DFT results

NaCoF$_4$ [Cmmm, No. 65] by LDA+U -> computed VBM–CBM gap 1.85 eV
ScAl3O6 [R3] by PBE0 -> computed VBM–CBM gap 7.84 eV
HfSnO$_4$ [P2/c, No. 13], -3.6% (010) biaxial strain by HSE06@PBE -> computed VBM–CBM gap 5.05 eV
CdSnO$_2$ [P4mm, No. 99] by LDA -> computed VBM–CBM gap 0.46 eV
In$_2$GaAlO$_6$ [Cm, No. 8] by revPBE+D3 -> computed VBM–CBM gap 1.70 eV
PbSc2ZrO6 [P21/c], on the lattice of CaSc2ZrO6 by HSE06 -> computed VBM–CBM gap 2.07 eV
Ge$_3$N$_2$O$_3$ [Cmc2$_1$, No. 36] by LDA -> computed VBM–CBM gap 1.23 eV
HfGeSi$_2$O$_8$ [Imm2, No. 44], external pressure of 20 GPa by HSE06@PBE -> computed VBM–CBM gap 5.22 eV
GeSi$_3$O$_8$ [C2, No. 5], +1.2% (001) biaxial strain by LDA -> computed VBM–CBM gap 4.72 eV
LiScTe$_4$ [P2$_1$/c, No. 14], [010]–[001] shear strain: +0.75% by LDA -> computed VBM–CBM gap 0.00 eV
rock-salt VC [Fm-3m], +1.6% biaxial strain in the (001) plane by RPBE -> computed VBM–CBM gap 0.00 eV [measured: unstrained VC (NaCl type, Fm-3m): band gap = 0 eV (a metal, no gap)]
NbP [I41md], -2% uniaxial strain along [110] by PBEsol -> computed VBM–CBM gap 0.00 eV [measured: unstrained NbP (I41md): band gap = 0 eV (a metal, no gap)]
Si3C2Ge [P3m1], at 1 GPa by rev-vdW-DF2 -> computed VBM–CBM gap 0.00 eV
Al$_3$InN$_4$ [C2/m, No. 12] by PBEsol -> computed VBM–CBM gap 2.83 eV
orthorhombic tridymite (SiO$_2$) [C222$_1$, No. 20] by PBE+D3 -> computed VBM–CBM gap 5.56 eV [measured: SiO2 (amorphous): band gap = 8.9 eV (approximate)]
BaCl$_2$ [P$\bar{3}$m1, No. 164] by GW (G0W0@PBE) -> computed VBM–CBM gap 7.30 eV
Ga$_3$AlP$_2$As$_2$ [Pmm2, No. 25], uniaxial [001] strain of -1% by HSE06@PBE -> computed VBM–CBM gap 1.86 eV
2H-SnS2 [P-3m1], -1.2% biaxial strain in the (0001) plane by TASK -> computed VBM–CBM gap 2.10 eV [measured: unstrained SnS2 (CdI2 type, berndtite, P-3m1): band gap = 2.2 eV]
AsSb$_3$ [Cm, No. 8] by LDA -> computed VBM–CBM gap 0.00 eV
Sr$_2$SnTiO$_6$ [Fm$\bar{3}$m, No. 225], external pressure of 10 GPa by PBE -> computed VBM–CBM gap 3.31 eV
MnPS3 [C2/m], +0.5% biaxial strain in the (001) plane by rev-vdW-DF2 -> computed VBM–CBM gap 0.95 eV [measured: unstrained MnPS3 (monoclinic, C2/m): band gap = 3.0 eV]
trigonal ordered CdS0.25Se0.25Te0.5 [P3m1], uniaxial strain ε = -2% along [0001] by WC -> computed VBM–CBM gap 0.15 eV
Mg$_3$ZnO$_4$ [Pm$\bar{3}$m, No. 221], +1.6% biaxial (001) strain at constant perpendicular cell length by HSE06@PBE -> computed VBM–CBM gap 3.75 eV
wurtzite LiCl, [0001]–[11$\bar{2}$0] shear strain: +4.5% by PBE -> computed VBM–CBM gap 6.02 eV [measured: unstrained LiCl (Fm-3m): band gap = 9.4 eV]